First-principles data

When NiPd5 [Cmmm] is calculated with DFT-HSE06, the calculated bandgap is 0.00 eV.
We ran DFT-HSE06 on HfIr3 [Pm-3m] (+1.5% shear strain between [001] and [110]) and found that its calculated bandgap is 0.00 eV.
When ZrNbMoN3 [P6322] is calculated with DFT-HSE06, the calculated bandgap is 0.00 eV.
When tetragonal BaO2 [I4/mmm] (+1.5% uniaxial strain along [001], other dimensions held) is calculated with revPBE0, the calculated bandgap is 4.72 eV.
When trigonal Se [P3121] is calculated with PBEsol+D3, the calculated bandgap is 0.79 eV. Experimentally, it has a band gap of 1.77 eV (hexagonal).
We ran DFT-PBEsol on NbTaAs4 [Cm, monoclinic] and found that its calculated bandgap is 0.00 eV.
We ran DFT-HSE06 on Ba3SrH6Br2 [Cm] and found that its calculated bandgap is 3.02 eV.
We ran DFT-HSE06 on chalcopyrite AlAgS2 (at a pressure of 1.5 GPa) and found that its calculated bandgap is 2.92 eV. In experiments on AlAgS2 (I-42d) at ambient pressure, the band gap is 3.13 eV (single crystal, room-temperature gap).
We ran SCAN on PdTeO4 [C2/c] and found that its calculated bandgap is 1.00 eV.
When CdGeI4 [P2/m, monoclinic] is calculated with DFT-HSE06, the calculated bandgap is 2.37 eV.
We ran DFT-HSE06 on BaAu2O4 [I41/a] (+2.4% uniaxial strain along [001]) and found that its calculated bandgap is 2.95 eV.
When Al4Sc5La [P4/mmm, tetragonal] is calculated with HISS, the calculated bandgap is 0.00 eV.
We ran DFT-HSE06 on orthorhombic SnWO4 ((001) biaxial strain, ε∥ = +1.5%, ε⊥ = 0) (remark: doubtful: two programs disagree under PBEsol) and found that its calculated bandgap is 2.58 eV. In experiments on unstrained SnWO4 (α (orthorhombic), Pnna), the band gap is 1.7 eV (indirect, approximate).
We ran DFT-HSE06 on Ga2PdHf [P4/mmm, tetragonal] and found that its calculated bandgap is 0.00 eV.
When SnSb2S2Te2 [R3m, rhombohedral] is calculated with DFT-HSE06, the calculated bandgap is 0.20 eV.
We ran MN15 on InYAgNaI6 [R3, rhombohedral] ((0001)-plane biaxial strain: -2%) and found that its calculated bandgap is 4.71 eV.
When TaSbO5 [P4/nmm, tetragonal] is calculated with HISS+SOC, the calculated bandgap is 5.18 eV.
We ran WC on Al3BP3As [Pmm2, orthorhombic] ((001)-plane biaxial strain: -1%) and found that its calculated bandgap is 0.47 eV.
We ran DFT-HSE06 on AlNaMg2Te4 [I-42m, tetragonal] and found that its calculated bandgap is 3.04 eV.
When NiAl [P3m1] is calculated with DFT-HSE06, the calculated bandgap is 0.00 eV. In experiments on NiAl (CsCl structure, Pm-3m), the band gap is 0 eV (metallic, no gap).
We ran DFT-r2SCAN on PdZr2P3 [P-4m2, tetragonal] and found that its calculated bandgap is 0.00 eV.
When Sc3Cu3SiSe8 [P-4, tetragonal] ((001)-plane biaxial strain: -2.4%) is calculated with DFT-HSE06, the calculated bandgap is 2.25 eV.
When ZnNiPtHf [F-43m, cubic] ((111) biaxial strain, ε∥ = +2%, ε⊥ = 0) is calculated with DFT-r2SCAN, the calculated bandgap is 0.00 eV.
When Co3MoCr2Ta6 [Immm, orthorhombic] is calculated with HISS, the calculated bandgap is 0.00 eV.